Calculated properties

ScAl2N3 (space group P3m1), +1% uniaxial strain along [0001]
functional: GLLB-SC
m_e*: 1.18 m_0

GeCoSi (space group F4̄3m)
functional: DFT-PBEsol
E_form: -0.35 eV per atom

cristobalite-type BPO₄ (space group I4̄)
functional: DFT-PBE
remark: doubtful: it includes the strain energy of another functional's geometry
E_form: -2.23 eV per atom

wurtzite BP (space group P63mc)
functional: GFN1-xTB (tight binding)
calculated minimum direct energy gap: 2.622 eV
measured: BP (F-43m): smallest direct gap 4.25 eV (film, photo- and electroreflectance)